{"compound": "tetragonal CrMg₂AuN", "space_group": "#123", "method": "PET-OMat-S (machine-learned potential)", "remark": "not the ground state", "single-crystal elastic constant C44 [GPa]": 67.40, "Voigt-Reuss-Hill Poisson ratio ν_VRH": 0.241, "longitudinal sound velocity vl (polycrystalline) [km s⁻¹]": 4.660, "aggregate shear-wave velocity VS [km s⁻¹]": 2.721, "θD from elastic constants [K]": 368.6}
{"compound": "tetragonal TaZr₄W₅", "space_group": "#123", "system": "on the lattice of TaNb4W5", "method": "PET-MAD-S 1.6 (machine-learned potential)", "single-crystal elastic constant C44 [GPa]": 45.44, "Voigt-Reuss-Hill Poisson ratio ν_VRH": 0.441, "longitudinal sound velocity vl (polycrystalline) [km s⁻¹]": 3.756, "aggregate shear-wave velocity VS [km s⁻¹]": 1.224, "θD from elastic constants [K]": 161.3}
{"compound": "rhombohedral W₂Co₃Ni₃", "space_group": "#155", "method": "MACE-MPA-0 (machine-learned potential)", "single-crystal elastic constant C44 [GPa]": 98.21, "Voigt-Reuss-Hill Poisson ratio ν_VRH": 0.369, "longitudinal sound velocity vl (polycrystalline) [km s⁻¹]": 5.514, "aggregate shear-wave velocity VS [km s⁻¹]": 2.512, "θD from elastic constants [K]": 367.7}
{"compound": "trigonal VTi₂Si₂C₅", "space_group": "#156", "system": "on the lattice of NbTi2Si2C5", "method": "MACE-MPA-0 (machine-learned potential)", "single-crystal elastic constant C44 [GPa]": 53.11, "Voigt-Reuss-Hill Poisson ratio ν_VRH": 0.275, "longitudinal sound velocity vl (polycrystalline) [km s⁻¹]": 7.885, "aggregate shear-wave velocity VS [km s⁻¹]": 4.394, "θD from elastic constants [K]": 630.8}
{"compound": "rhombohedral ordered Cd₀.₂Hg₀.₂Zn₀.₆Te", "space_group": "#160", "method": "Stillinger-Weber (force field)", "single-crystal elastic constant C44 [GPa]": 15.98, "Voigt-Reuss-Hill Poisson ratio ν_VRH": 0.326, "longitudinal sound velocity vl (polycrystalline) [km s⁻¹]": 3.461, "aggregate shear-wave velocity VS [km s⁻¹]": 1.758, "θD from elastic constants [K]": 187.9}
{"compound": "BaAl2TiO6", "space_group": "R-3", "method": "SevenNet-l3i5+D3(BJ) (machine-learned potential)", "single-crystal elastic constant C44 [GPa]": 23.26, "Voigt-Reuss-Hill Poisson ratio ν_VRH": 0.298, "longitudinal sound velocity vl (polycrystalline) [km s⁻¹]": 6.750, "aggregate shear-wave velocity VS [km s⁻¹]": 3.620, "θD from elastic constants [K]": 503.2}
{"compound": "tetragonal MnRu₂Al₃", "space_group": "#123", "method": "DFT-r2SCAN", "remark": "doubtful", "single-crystal elastic constant C44 [GPa]": 114.4, "M_orb for the most magnetic atomic species [Bohr magnetons]": 0.019, "Voigt-Reuss-Hill Poisson ratio ν_VRH": 0.225, "longitudinal sound velocity vl (polycrystalline) [km s⁻¹]": 6.712, "aggregate shear-wave velocity VS [km s⁻¹]": 3.997, "θD from elastic constants [K]": 552.4}
{"compound": "LiTiIrSn", "space_group": "F-43m", "system": "on the lattice of LiHfIrSn", "method": "BLYP", "single-crystal elastic constant C44 [GPa]": 36.66, "Voigt-Reuss-Hill Poisson ratio ν_VRH": 0.346, "longitudinal sound velocity vl (polycrystalline) [km s⁻¹]": 4.018, "aggregate shear-wave velocity VS [km s⁻¹]": 1.950, "θD from elastic constants [K]": 250.8}
{"compound": "hexagonal YAuPb", "space_group": "#194", "method": "SevenNet-0 (machine-learned potential)", "remark": "doubtful: it relaxed to a cell whose proportions differ from the given one's by over 8%", "single-crystal elastic constant C44 [GPa]": 18.57, "Voigt-Reuss-Hill Poisson ratio ν_VRH": 0.389, "longitudinal sound velocity vl (polycrystalline) [km s⁻¹]": 2.887, "aggregate shear-wave velocity VS [km s⁻¹]": 1.231, "θD from elastic constants [K]": 143.3}
{"compound": "rhombohedral Y₂Ti₂Rh₃", "space_group": "#166", "method": "MACE-MPA-0 (machine-learned potential)", "single-crystal elastic constant C44 [GPa]": 40.34, "Voigt-Reuss-Hill Poisson ratio ν_VRH": 0.269, "longitudinal sound velocity vl (polycrystalline) [km s⁻¹]": 3.805, "aggregate shear-wave velocity VS [km s⁻¹]": 2.140, "θD from elastic constants [K]": 258.8}
{"compound": "trigonal CsHgScCl₆", "space_group": "#149", "method": "PET-OMat-S (machine-learned potential)", "single-crystal elastic constant C44 [GPa]": 4.52, "Voigt-Reuss-Hill Poisson ratio ν_VRH": 0.379, "longitudinal sound velocity vl (polycrystalline) [km s⁻¹]": 2.496, "aggregate shear-wave velocity VS [km s⁻¹]": 1.102, "θD from elastic constants [K]": 113.0}
{"compound": "rhombohedral ordered Mg₀.₅Zn₀.₅In", "space_group": "#166", "method": "DFT-PBEsol", "single-crystal elastic constant C44 [GPa]": 24.02, "Voigt-Reuss-Hill Poisson ratio ν_VRH": 0.332, "longitudinal sound velocity vl (polycrystalline) [km s⁻¹]": 3.476, "aggregate shear-wave velocity VS [km s⁻¹]": 1.744, "θD from elastic constants [K]": 209.4}
{"compound": "hexagonal CePtSi", "space_group": "#194", "system": "on the lattice of CeNiSi", "method": "SevenNet-0 (machine-learned potential)", "single-crystal elastic constant C44 [GPa]": 37.41, "Voigt-Reuss-Hill Poisson ratio ν_VRH": 0.429, "longitudinal sound velocity vl (polycrystalline) [km s⁻¹]": 4.378, "aggregate shear-wave velocity VS [km s⁻¹]": 1.540, "θD from elastic constants [K]": 196.1}
{"compound": "Mn3Pt", "space_group": "Pm-3n", "method": "DFT-r2SCAN", "remark": "not the ground state", "single-crystal elastic constant C44 [GPa]": 36.96, "maximum local spin moment [Bohr magnetons]": 3.860, "Voigt-Reuss-Hill Poisson ratio ν_VRH": 0.321, "longitudinal sound velocity vl (polycrystalline) [km s⁻¹]": 4.399, "aggregate shear-wave velocity VS [km s⁻¹]": 2.258, "θD from elastic constants [K]": 304.1, "observed": "Mn3Pt (Pm-3m): ordered moment 3 μB (for Mn, 77 K, neutron powder diffraction)"}
{"compound": "trigonal Mg₂SnTe₃", "space_group": "#164", "method": "MACE-MPA-0 (machine-learned potential)", "single-crystal elastic constant C44 [GPa]": 28.65, "Voigt-Reuss-Hill Poisson ratio ν_VRH": 0.255, "longitudinal sound velocity vl (polycrystalline) [km s⁻¹]": 3.684, "aggregate shear-wave velocity VS [km s⁻¹]": 2.114, "θD from elastic constants [K]": 227.8}
{"compound": "BaLa2Se3", "space_group": "P-3m1", "method": "PET-OMat-S (machine-learned potential)", "single-crystal elastic constant C44 [GPa]": 43.03, "Voigt-Reuss-Hill Poisson ratio ν_VRH": 0.284, "longitudinal sound velocity vl (polycrystalline) [km s⁻¹]": 3.908, "aggregate shear-wave velocity VS [km s⁻¹]": 2.145, "θD from elastic constants [K]": 226.7}
{"compound": "tetragonal ScPd₆Sb", "space_group": "#123", "method": "SevenNet-l3i5 (machine-learned potential)", "single-crystal elastic constant C44 [GPa]": 59.21, "Voigt-Reuss-Hill Poisson ratio ν_VRH": 0.377, "longitudinal sound velocity vl (polycrystalline) [km s⁻¹]": 4.562, "aggregate shear-wave velocity VS [km s⁻¹]": 2.025, "θD from elastic constants [K]": 267.5}
{"compound": "rhombohedral In₂PbFeCl₆", "space_group": "#148", "method": "MACE-MPA-0 (machine-learned potential)", "single-crystal elastic constant C44 [GPa]": 10.42, "Voigt-Reuss-Hill Poisson ratio ν_VRH": 0.366, "longitudinal sound velocity vl (polycrystalline) [km s⁻¹]": 2.998, "aggregate shear-wave velocity VS [km s⁻¹]": 1.379, "θD from elastic constants [K]": 149.9}
{"compound": "hexagonal Cd₃S₂Te", "space_group": "#186", "method": "SevenNet-0 (machine-learned potential)", "single-crystal elastic constant C44 [GPa]": 10.38, "Voigt-Reuss-Hill Poisson ratio ν_VRH": 0.373, "longitudinal sound velocity vl (polycrystalline) [km s⁻¹]": 3.377, "aggregate shear-wave velocity VS [km s⁻¹]": 1.518, "θD from elastic constants [K]": 165.2}
{"compound": "tetragonal Cs₂IrCl₂Br₄", "space_group": "#139", "method": "SevenNet-0 (machine-learned potential)", "single-crystal elastic constant C44 [GPa]": 3.25, "Voigt-Reuss-Hill Poisson ratio ν_VRH": 0.364, "longitudinal sound velocity vl (polycrystalline) [km s⁻¹]": 1.776, "aggregate shear-wave velocity VS [km s⁻¹]": 0.822, "θD from elastic constants [K]": 83.63}
{"compound": "LaNiO2", "space_group": "P4/mmm", "method": "HISS", "remark": "doubtful", "single-crystal elastic constant C44 [GPa]": 38.84, "maximum local spin moment [Bohr magnetons]": 0.999, "Voigt-Reuss-Hill Poisson ratio ν_VRH": 0.311, "longitudinal sound velocity vl (polycrystalline) [km s⁻¹]": 5.916, "aggregate shear-wave velocity VS [km s⁻¹]": 3.100, "θD from elastic constants [K]": 437.6}
{"compound": "hexagonal PtNi₇", "space_group": "#187", "method": "EAM (force field)", "single-crystal elastic constant C44 [GPa]": 58.97, "Voigt-Reuss-Hill Poisson ratio ν_VRH": 0.327, "longitudinal sound velocity vl (polycrystalline) [km s⁻¹]": 5.004, "aggregate shear-wave velocity VS [km s⁻¹]": 2.536, "θD from elastic constants [K]": 379.2}
{"compound": "tetragonal MgCo₂Pb", "space_group": "#123", "system": "on the lattice of MgCo2Sn", "method": "MACE-MPA-0 (machine-learned potential)", "single-crystal elastic constant C44 [GPa]": 92.38, "Voigt-Reuss-Hill Poisson ratio ν_VRH": 0.318, "longitudinal sound velocity vl (polycrystalline) [km s⁻¹]": 4.962, "aggregate shear-wave velocity VS [km s⁻¹]": 2.564, "θD from elastic constants [K]": 353.0}
{"compound": "tetragonal CdCu₄S₅", "space_group": "#82", "method": "MACE-MPA-0 (machine-learned potential)", "single-crystal elastic constant C44 [GPa]": 33.02, "Voigt-Reuss-Hill Poisson ratio ν_VRH": 0.370, "longitudinal sound velocity vl (polycrystalline) [km s⁻¹]": 4.636, "aggregate shear-wave velocity VS [km s⁻¹]": 2.108, "θD from elastic constants [K]": 263.6}